First-principles data

At the PBE level, TaSi3C4 [Cm] shows a density of states within about 0.2 eV of the Fermi level of 0.218 states/eV per atom.

At the HSE06@PBE level, Na3Cl2I [P-3m1] (+1.6% biaxial strain in the (0001) plane) shows a calculated band gap of 3.94 eV.

According to B3LYP, ScAlO3 [R3c] has a calculated smallest direct gap of 7.022 eV.

At the MACE-MPA-0 (machine-learned potential) level, Ru2CoNiSi8 [R3m] shows an elastic constant C44 of 38.51 GPa.

According to PBE+D3(BJ), W2Mo2Se7Te [Pm] has a calculated smallest direct gap of 1.008 eV.

At the LDA level, Mo2PtAg [Pmm2] (-1.2% uniaxial strain along [010]) shows a longest distance from Ag to its first shell of neighbours of 2.837 Å and a mean transverse strain of 0.314 %.

At the PET-OMat-S+D3(BJ) (machine-learned potential) level, cinnabar-type HgTe (-2% biaxial strain in the (0001) plane) shows an energy relative to the unstrained cell of 3.427 meV/atom and a mean in-plane stress, positive in tension of -0.871 GPa.

According to GW (G₀W₀@LDA), rhombohedral CsGeCl3 [R3m] (+1.5% biaxial strain in the (0001) plane, other dimensions held) has a calculated smallest direct gap of 3.973 eV.

According to PBEsol, KBiO2 [R-3m] (remark: doubtful) has a hole mass (harmonic mean over directions) of 2.477 m_e.

According to PBEsol, Cu2InAlO4 [P-3m1] (+2% biaxial strain in the (10-10) plane) has a lowest optical phonon at the zone centre (negative if imaginary) of 58.05 cm⁻¹.

According to MACE-MPA-0 (machine-learned potential), LiP2VSe6 [C2] (remark: doubtful: it includes the strain energy of another functional's geometry) has an energy of formation of -0.45 eV per atom.

At the PBEsol level, MoP2 [C2/m] shows an energy of formation of -0.62 eV per atom.

At the r2SCAN+D3(BJ) level, H4CaMgO4 [C2/m] shows a shear modulus (Hill average) of 31.77 GPa, a Young's modulus (Hill average) of 78.54 GPa and a Poisson's ratio (Hill average) of 0.236.

At the LDA level, MgF2 [Pa-3] shows a volume of 9.6 Å³ per atom. In the lab, MgF2 (P42/mnm) shows a volume of 10.88 Å³/atom (diffraction).

According to r2SCAN, Zn2V2Nb2O9 [P-3c1] has a largest spin moment on one atom of 2.440 μB.

At the PET-OMat-S (machine-learned potential) level, MnP-type PtGe shows a volume of 16.8 Å³ per atom. Measurements on it find a volume of 16.08 Å³/atom (diffraction).

At the PBE level, Y2ZrN2S2 [P-6m2] shows a calculated band gap of 0.84 eV.

According to SevenNet-0 (machine-learned potential), SrPb3 [Pm-3m] has a volume of 32.0 Å³ per atom. Experiment gives SrPb3 (P4/mmm) a volume of 30.84 Å³/atom (diffraction).

According to PBE+D3(BJ), WSSe [Pm] (-3.6% biaxial strain in the (001) plane) has a lattice constant a of 5.364 Å, a lattice constant b of 3.100 Å, a lattice constant c of 12.69 Å, a density of 9.286 g/cm³, a mean distance to the nearest neighbour of 2.430 Å and a shortest distance from S to its first shell of neighbours of 2.383 Å.

According to HSEsol, an atomically thin sheet of InGaSTe2 (remark: doubtful: this k-mesh is coarse for a metal) has a work function of 5.02 eV.

At the LDA level, Mg3Cu2O4Cl2 [I4/mmm] (at 12 GPa) shows a density of states within about 0.4 eV of the Fermi level of 0.142 states/eV per atom.

According to PET-OMat-S (machine-learned potential), VTiSi4 [Amm2] has a shear modulus (Hill average) of 83.48 GPa and a Young's modulus (Hill average) of 209.4 GPa.

At the PBEsol level, Li2SbNbO6 [R3] shows a calculated band gap of 2.81 eV.

At the PBEsol level, CdSb [P63mc] (remark: doubtful: it includes the strain energy of another functional's geometry) shows an energy relative to the Pbca structure of 212.1 meV/atom.